Computed values

Compound & Space group & System & expt. & Method & Remark & Result \\
\hline
Na3InCl6 & R-3 & - & - & PET-OMAD-S+D3(BJ) (machine-learned potential) & without LO-TO splitting & highest phonon wavenumber at q = 0 (without LO–TO splitting) 283 1/cm \\
Sr2LaTaO6 & R-3 & - & - & DFT-PBEsol & - & bulk modulus 128 GPa \\
LaNbCo$_4$ & F$\bar{4}$3m, no. 216 & - & - & DFT-PBEsol & - & volume per atom 13.6 A^3/atom \\
LuHBrI & P3m1, no. 156 & - & - & r²SCAN+D3(BJ) & - & orientationally averaged effective hole mass (harmonic average) 1.096 m_0; ΔE relative to the P$\bar{3}$m1 ordered structure (10% unlike pairs) 0.051 meV atom⁻¹ \\
Fe$_2$Co$_5$Ni$_3$ & P3m1, no. 156 & lattice fixed to that of Ru$_2$Co$_5$Ni$_3$ & - & BEEF-vdW & - & net spin moment 1.57 μB/atom \\
chalcopyrite silver aluminum disulfide & I$\bar{4}$2d, no. 122 & - & band gap 3.13 eV (single crystal, room-temperature gap) & HSE12 & - & calculated direct gap E$_g$,dir 3.584 eV \\
Pb$_3$Cl$_4$Br$_2$ & P$\bar{3}$m1, no. 164 & - & - & DFT (LDA) & - & bulk modulus 53 GPa \\
C$_5$H$_{13}$N$_3$O$_3$ & P$\bar{1}$, no. 2 & biaxially strained by -2% in the (001) plane & - & r²SCAN+D3(BJ) & - & longest center-to-vertex distance in the C coordination polyhedron 1.314 Å; lattice strain perpendicular to the (001) planes 1.527 % \\
CaV2O6 & C2/m & -1.5% uniaxial strain along [010] & - & DFT-r2SCAN & - & calculated direct gap E$_g$,dir 3.217 eV \\
In4NAs3 & P3m1 & on the lattice of In4NP3 & - & PET-OMat-S (machine-learned potential) & - & bulk modulus 84 GPa \\
B2 magnesium monoxide & - & - & - & LMBJ & - & orientationally averaged effective hole mass (harmonic average) 1.221 m_0 \\
HfGeO4 & I41/a & - & - & DFT-HSE06 & - & calculated E$_g$ 6.26 eV \\